{"compound": "W3MoN4", "space_group": "Pmm2, orthorhombic", "system": "+1.6% (100) biaxial strain", "method": "WC", "density of states within about 0.2 eV of the Fermi energy [states/eV per atom]": 0.529}
{"compound": "HgZnAl6", "space_group": "P4/mmm", "method": "WC", "remark": "doubtful: it includes the strain energy of another functional's geometry", "heat of formation [eV per atom]": -0.05}
{"compound": "CdZn4Se5", "space_group": "I-4m2, tetragonal", "system": "-2.4% (001) biaxial strain", "method": "GGA-PBE", "electron band mass [m₀]": 0.08}
{"compound": "IrIn", "space_group": "Pm-3m, cubic", "system": "+1% (001) biaxial strain", "method": "AM05", "density of states within about 0.2 eV of the Fermi energy [states/eV per atom]": 0.539, "average Fermi velocity [10⁵ m/s]": 3.507, "strain energy [meV/atom]": -1.647, "avg. in-plane stress (+ = tension) [GPa]": -0.267}
{"compound": "Cs6OBr4", "space_group": "R-3c, rhombohedral", "method": "GGA-PBEsol", "a [Å]": 13.54, "c [Å]": 17.19, "crystal density [g/cm3]": 4.136, "mean nearest-neighbour distance [Å]": 3.117}
{"compound": "WMo3Te8", "space_group": "Imm2, orthorhombic", "system": "uniaxial strain ε = +1.2% along [001]", "method": "rev-vdW-DF2", "maximum first-shell W–neighbour separation r_max [Å]": 2.742, "average lateral strain [%]": -0.238}
{"compound": "PdIrAl4", "space_group": "P4/mmm", "method": "PET-OMat-S (machine-learned potential)", "elastic stiffness c44 [GPa]": 47.42}
{"compound": "TaNbC2", "space_group": "P-6m2, hexagonal", "method": "GGA-PBE", "V/N [Å³ per atom]": 11.5}
{"compound": "La3ScAl2O9", "space_group": "Cmmm, orthorhombic", "method": "GGA-PBEsol", "heat of formation [eV per atom]": -3.44}
{"compound": "BaSrHfPbO6", "space_group": "Pmmm", "system": "on the lattice of BaSrHfTiO6", "method": "GGA-PBE", "mean nearest-neighbour distance [Å]": 2.190, "average of the 5 shortest interatomic distances from the Pb site [Å]": 2.070}
{"compound": "As2S3", "system": "sheet", "method": "HSE06@PBE", "EA [eV]": 4.31}
{"compound": "SrMn2As2", "space_group": "P-3m1", "system": "+2% biaxial strain in the (0001) plane", "method": "LDA (VWN)", "remark": "not the ground state", "magnetic moment [μ_B/atom]": 0.97}
{"compound": "PbC3O8", "space_group": "Immm, orthorhombic", "method": "GGA-PBEsol", "crystal density [g/cm3]": 4.666, "mean nearest-neighbour distance [Å]": 1.505, "a [Å]": 5.867, "unit-cell parameter b [Å]": 6.093, "c [Å]": 7.391, "average first-shell bond length around the C site [Å]": 1.716}
{"compound": "PbAs2Sb2O9", "space_group": "I4/mmm, tetragonal", "system": "P = 2.5 GPa", "method": "GGA-PBE", "relative volume variation [%]": -2.543}
{"compound": "Ba2Gd3Al9", "space_group": "R3m, rhombohedral", "method": "PBE+U", "maximum spin magnetic moment on a single atom [Bohr magnetons]": 7.020}
{"compound": "quartz (SiO2)", "space_group": "P3_221, trigonal", "system": "under biaxial strain of +1% in the (0001) plane, other dimensions fixed", "method": "GGA-PBE", "strain energy [meV/atom]": 0.719, "avg. in-plane stress (+ = tension) [GPa]": 0.852}
{"compound": "Sr2PbTiO6", "space_group": "I4/m", "method": "DFT-LDA", "remark": "doubtful", "hole effective mass (harmonic mean over directions) [m₀]": 2.323}
{"compound": "In2GaB3N6", "space_group": "Cm, monoclinic", "method": "GGA-PBEsol", "electron band mass [m₀]": 0.33}
{"compound": "YAlO3", "space_group": "Imma, orthorhombic", "method": "DFT-LDA", "V/N [Å³ per atom]": 9.7, "expt.": "YAlO3 (P63/mmc): volume 12.34 Å³/atom (diffraction)"}
{"compound": "SrNi2As2", "space_group": "I4/mmm, tetragonal", "system": "+1% (001) biaxial strain", "method": "DFT-LDA", "density of states within about 0.2 eV of the Fermi energy [states/eV per atom]": 0.598}
{"compound": "CrNi4Tl", "space_group": "P3m1, trigonal", "method": "GGA-PBE", "heat of formation [eV per atom]": 0.20}
{"compound": "CoNi4Si10", "space_group": "Immm, orthorhombic", "system": "-1% (010) biaxial strain", "method": "GGA-PBEsol", "maximum first-shell Si–neighbour separation r_max [Å]": 2.749, "relative change in the (010) interplanar spacing [%]": 1.289}
{"compound": "RuPd2Co3Si3", "space_group": "Amm2, orthorhombic", "system": "shear strain of +2.25% between the [001] and [100] directions", "method": "GGA-PBEsol", "theoretical bandgap energy [eV]": 0.00}
{"compound": "Cd2Mn2SeTe3", "space_group": "P3m1, trigonal", "system": "uniaxial strain ε = +1.5% along [1-100]", "method": "GGA-PBE", "magnetic moment [μ_B/atom]": 1.22}
{"compound": "AuInS2", "space_group": "P3m1, trigonal", "method": "GGA-PBEsol", "heat of formation [eV per atom]": -0.24}
{"compound": "L12 Pt3Sn", "space_group": "Pm-3m, cubic", "method": "MS2", "density of states within about 0.2 eV of the Fermi energy [states/eV per atom]": 0.306, "average Fermi velocity [10⁵ m/s]": 3.167}
{"compound": "Al4PAsSb2", "space_group": "Cm", "method": "PBE+D3(BJ)", "remark": "without LO-TO splitting", "top zone-centre optical mode [cm^-1]": 415}
{"compound": "TiTaCo6", "space_group": "P4/mmm", "system": "+2.4% uniaxial strain along [100]", "method": "GGA-PBE", "theoretical bandgap energy [eV]": 0.00}
{"compound": "NaP", "space_group": "P4/mmm, tetragonal", "method": "MACE-MPA-0 (machine-learned potential)", "incompressibility [GPa]": 42}
{"compound": "GaAlP2", "space_group": "P3m1, trigonal", "method": "GGA-PBE", "V/N [Å³ per atom]": 21.0}
{"compound": "GeSb2STe3", "system": "ultrathin sheet", "method": "HSE", "remark": "doubtful", "E_vac − E_VBM [eV]": 4.58}
{"compound": "TiAg3", "space_group": "Pm-3m, cubic", "method": "GGA-PBE", "incompressibility [GPa]": 92}